Computed values

compound; space group; system; functional; remark; result; experiment
Ge5Si3; P-43m; -; PBEsol; without LO-TO splitting; top optical phonon 405 cm-1; -
AsNbTe4; -; nanosheet; HSE06; doubtful: this k-mesh is coarse for a metal; work function 4.68 eV; -
KScCuO3 (potassium scandium copper oxide); Imm2; -; PBE; -; energy of formation -1.75 eV/atom; -
FeSe (iron selenide); P63/mmc; spins alternating (0001) planes; PBEsol; -; "density of states within about 0.4 eV of the Fermi level 1.142 states/eV per atom; energy relative to the ferromagnetic start 36.32 meV per Fe atom; spin polarisation near the Fermi level -12.70 %"; -
beta1-NiZn; P4/mmm; +3% uniaxial strain along [100]; PET-OMat-S (machine-learned potential); -; "energy relative to the unstrained cell 2.915 meV/atom; uniaxial stress, positive in tension 2.341 GPa"; -
PdSe2; Pa-3; -3% uniaxial strain along [111], other dimensions held; PW91; -; density of states within about 0.4 eV of the Fermi level 0.560 states/eV per atom; -
h-Al2Ti; -; +1.5% biaxial strain in the (001) plane; EAM (force field); -; "energy relative to the unstrained cell 1.488 meV/atom; mean in-plane stress, positive in tension 0.873 GPa"; -
AlSc5GaN7; Cm; -; mBJ; -; hole mass (harmonic mean over directions) 0.576 m_e; -
Al2AsSb; R3m; +1.6% biaxial strain in the (10-10) plane; LDA; -; theoretical smallest direct gap 0.387 eV; -
MgZnI4 (magnesium zinc iodide); P2/m; -; PBE+D3(BJ); -; "density 5.096 g/cm³; mean distance to the nearest neighbour 2.864 Å; lattice constant a 6.764 Å; lattice constant b 4.069 Å; lattice constant c 7.070 Å; β of the conventional cell 90.11 °"; -
BiSb3Te6; R3m; +1.2% uniaxial strain along [1-100]; PBE+D3(BJ); -; mean transverse strain -0.400 %; -
GeSi3; P-4m2; -; PBE; -; lowest optical phonon at the zone centre (negative if imaginary) 122.3 cm⁻¹; -
CuPt-ordered AsIn2P; -; -; PBEsol; -; "lattice constant a 4.231 Å; lattice constant c 20.74 Å; density 5.199 g/cm³; mean distance to the nearest neighbour 2.570 Å; shortest distance from P to its first shell of neighbours 2.549 Å; longest distance from P to its first shell of neighbours 2.573 Å"; -
GeN8Si3SnZr; R3m; +1.2% uniaxial strain along [0001]; PET-OMAD-S (machine-learned potential); -; "energy relative to the unstrained cell 1.777 meV/atom; uniaxial stress, positive in tension 4.426 GPa"; -
ClFSr; P4/nmm; -; revPBE+D3(BJ); -; energy of formation -3.54 eV/atom; -
Ti3NbC4 (titanium niobium carbide); P-43m; -; GFN1-xTB (tight binding); -; "shear modulus (Hill average) 30.79 GPa; Young's modulus (Hill average) 87.42 GPa; elastic constant C11 228.8 GPa; elastic constant C12 157.5 GPa; elastic constant C44 27.91 GPa"; Ti0.75Nb0.25C (alloy, Fm-3m): Young's modulus 497 GPa (nanoindentation)
Al2PSb; P-4m2; -; PET-OMAD-S (machine-learned potential); -; lowest optical phonon at the zone centre (negative if imaginary) 93.17 cm⁻¹; -
Ge2O8SiSn; P-1; -; BLYP; -; hole mass (harmonic mean over directions) 1.491 m_e; -
zincblende GeSi; -; -; r²SCAN; -; theoretical band gap 0.78 eV; Si0.5Ge0.5 (alloy, amorphous): optical gap 1.43 eV (film, hydrogenated a-Si,Ge:H, about 50 at.% Ge, magnetron sputtered, Tauc plot)
BrCl2K3; I4/mmm; +3% uniaxial strain along [110]; PBE+D3(BJ); -; volume 33.5 Å³/atom; -
ScAlN2; R-3m; +3.6% biaxial strain in the (10-10) plane, other dimensions held; PBE; -; "hole mass (harmonic mean over directions) 0.476 m_e; energy relative to the unstrained cell 41.00 meV/atom; mean in-plane stress, positive in tension 16.85 GPa"; -
YBi2FeO6; R3; -; PBEsol; -; net moment 0.50 μB/atom; -
W2MoO9 (tungsten molybdenum oxide); Cmmm; +2% uniaxial strain along [100], other dimensions held; PBE; -; "mean distance to the nearest neighbour 1.923 Å; shortest distance from Mo to its first shell of neighbours 1.915 Å; longest distance from Mo to its first shell of neighbours 1.921 Å"; -
Al3AsSb2; Cc; -; r²SCAN; -; "hole mass (harmonic mean over directions) 0.225 m_e; energy relative to the Imm2 order -2.529 meV/atom"; -
Sr2HfPbO6; Fm-3m; -; PBEsol; doubtful; hole mass (harmonic mean over directions) 1.252 m_e; -
Pt2S2Se4Ti; -; nanosheet, +1% uniaxial strain along a shortest lattice vector; SCAN; doubtful; electron affinity 4.90 eV; -
NaKNbSe2 (sodium potassium niobium selenide); P3m1; -; PET-OMat-S (machine-learned potential); -; elastic constant C44 2.89 GPa; -
AgNiCu2 intermetallic; Cm; -; r²SCAN; -; "density of states within about 0.2 eV of the Fermi level 0.489 states/eV per atom; mean Fermi velocity 5.370 10⁵ m/s"; -
NaFeO2; C2/m; +0.8% biaxial strain in the (100) plane; PBE; -; net moment 0.00 μB/atom; unstrained NaFeO2 (R-3m): saturation moment per atom 1.25 μB (in a saturating field, pulsed-field magnetization to 25 T)
Zn3InAlO6 (zinc indium aluminum oxide); R3m; -; LDA; -; theoretical smallest direct gap 0.550 eV; -
WMoS2Se2; P-6m2; at 6 GPa; PBE0; -; theoretical smallest direct gap 2.041 eV; WMoS2Se2 (alloy, P63/mmc): optical gap 1.74 eV (nanostructure, UV-Vis absorbance)
SnSi5C6; Cm; -; SevenNet-l3i5 (machine-learned potential); -; volume 11.3 Å³/atom; -